Simulation summary

When a (010)-oriented surface of FeB-type zirconium monosilicide (5.7 Å film) is calculated with PBE, the vacuum work function is 3.74 eV. When a 2D sheet of Ge<sub>4</sub>Te<sub>3</sub>Se is calculated with GLLB-SC, the calculated band gap is 1.45 eV. We ran PBE on a (11-20)-oriented surface of rhombohedral Be<sub>3</sub>CdS<sub>2</sub>Te<sub>2</sub> [R3m, #160] (7.8 Å film) and found that its CBM depth below vacuum is 3.52 eV. When orthorhombic lanthanum scandate [Pnma, #62] is calculated with PBEsol, the volume per atom is 13.1 Å³/atom. As measured, it has a volume of 13.31 Å³/atom (diffraction). When monoclinic SnGe<sub>3</sub>O<sub>8</sub> [P2, #3] is calculated with PBEsol, the crystallographic density D<sub>x</sub> is 6.494 g/cc, the mean NN distance is 1.886 Å, the lattice parameter along the a axis is 4.444 Å, the b lattice parameter is 5.444 Å, the length of lattice vector c is 4.912 Å and the cell angle beta (conventional cell) is 91.37 °. When Nb substituting for Ta (next to 2 As and 4 P) in Ta2AsP [Imm2] (5.56% Nb) is calculated with PBEsol, the N(E) within ~0.4 eV of E<sub>F</sub> is 0.192 states/eV per atom. When monoclinic Al<sub>6</sub>AsP<sub>5</sub> [Cm, #8] is calculated with PET-OMat-S (machine-learned potential), the K<sub>0</sub> is 80 GPa. When a Ge-on-Si substitution (Ge<sub>Si</sub>) (next to 2 Si, 4 Ti and 2 Zr) in orthorhombic ZrTi<sub>3</sub>Si<sub>8</sub> [Amm2, #38] (1 in 24) is calculated with r2SCAN, the energy of substitution is 0.23 eV. When a (11-20)-oriented surface of rhombohedral SnGeSeTe [R3m, #160] (4.2 Å film) is calculated with PET-OMAD-S (machine-learned potential), the specific surface energy is 0.25 J m⁻². When Si6C5Ge [R3] is calculated with LDA, the calculated largest gap near E<sub>F</sub> is 1.493 eV and the calculated ε(lowest unoccupied) − ε(highest occupied) is 1.493 eV. We ran r²SCAN+rVV10 on tetragonal Ge<sub>5</sub>SiN<sub>8</sub> [I-4, #82] (remark: doubtful: it includes the strain energy of another functional's geometry) and found that its formation energy from the elements is -0.38 eV atom⁻¹. When a (010)-oriented surface of orthorhombic Ta<sub>2</sub>VCN<sub>2</sub> [Amm2, #38] (9.0 Å film) is calculated with PBE, the N(E) within ~0.2 eV of E<sub>F</sub> is 0.787 states/eV per atom. We ran SevenNet-l3i5 (machine-learned potential) on a (110)-oriented surface of monoclinic indium disilicate (In<sub>2</sub>Si<sub>2</sub>O<sub>7</sub>) [C2/m, #12] (15.6 Å film) and found that its specific surface energy is 0.79 J m⁻². We ran PBE+D3(BJ) on a 2D sheet of tetragonal SnCuO<sub>2</sub> [P4mm, #99] (4 layers) and found that its mean NN distance is 2.030 Å, its geometric thickness (center to center of the outermost atoms) is 14.10 Å and its average layer-to-layer distance is 4.188 Å. When the (110) surface of zinc-blende CdTe [F-43m] (6.9 Å film) is calculated with PBEsol, the CBM depth below vacuum is 3.76 eV. Experiment gives CdTe (cubic, F-43m) an electron affinity of 4.4 eV. We ran optB88-vdW on a neutral Pd-on-Pt antisite defect (Pd<sub>Pt</sub>) (site 2 of 2) in monoclinic PtPd<sub>2</sub>NiSi<sub>4</sub> [Pm, #6] (32-atom cell) and found that its N(E) within ~0.4 eV of E<sub>F</sub> is 0.280 states/eV per atom.